DFT results

| formula | space group | case | functional | computed energy band gap [eV] | expt. |
|---|---|---|---|---|---|
| ordered Zr0.5Ti0.5N | P-6m2, hexagonal | started as P-6m2 | WC | 0.00 | - |
| PbTiSe3 | R3m, rhombohedral | on the lattice of PbTiS3 | rev-vdW-DF2 | 0.00 | - |
| In3Ga3Al2As8 | P3m1 | +1.2% biaxial strain in the (0001) plane | optB88-vdW | 0.00 | - |
| InGa2As3 | P3m1, trigonal | - | B3LYP | 0.81 | - |
| TiTaC2 | P4/mmm, tetragonal | +1% uniaxial strain along [100] | DFT (PBEsol) | 0.00 | - |
| HfAu3 | R-3m | - | DFT (PBEsol) | 0.00 | - |
| PbSe | Cmcm, orthorhombic | +2.4% uniaxial strain along [100] | GW (G0W0@PBE) | 1.01 | unstrained PbSe (cubic, Fm-3m): band gap 0.28 eV (direct) |
| HfRu2IrO8 | C2/m, monoclinic | +2.4% uniaxial strain along [100] | DFT (PBE) | 0.00 | - |
| PtCdS2 | P4/mmm, tetragonal | - | LDA (VWN) | 0.00 | - |
| A15 Nb3Rh | - | -1.5% uniaxial strain along [110] | DFT (PBE) | 0.00 | unstrained Nb3Rh (Pm-3n): band gap 0 eV (a metal, no gap) |
| ordered In0.5Ga1.5O3 | Cm, monoclinic | -3% biaxial strain in the (010) plane | r2SCAN meta-GGA | 2.44 | In0.5Ga1.5O3 (alloy): band gap 4.55 eV (PLD film) |
| GeSiO4 | I-4 | -3% uniaxial strain along [100] | PBE0@PBE | 7.30 | - |
| TiTaSi4 | F222 | -2.4% uniaxial strain along [100] | DFT (PBEsol) | 0.00 | - |
| Na2HCl | R-3m, rhombohedral | -2.4% biaxial strain in the (0001) plane | PBE0@PBE | 5.92 | - |
| merenskyite (PdTe2) | - | -0.8% biaxial strain in the (0001) plane | DFT (PBEsol) | 0.00 | unstrained PdTe2 (P-3m1): band gap 0 eV (a metal, no gap) |
| HgZn2Sn3P6 | P-4m2, tetragonal | +1.5% biaxial strain in the (001) plane | DFT (PBE) | 0.00 | - |